DFT results

| crystal | space group | functional | result | lab value |
|---|---|---|---|---|
| LaCuO2 | P6_3/mmc | HSE06 hybrid DFT | volume 18 Å³/atom | LaCuO2 (R-3m): volume 18.10 Å³/atom (diffraction) |
| ordered CsBa0.25Sr0.75Bi | I-42m | PET-OMat-S (machine-learned potential) | lowest optical phonon at the zone centre (negative if imaginary) 24.33 cm⁻¹ | - |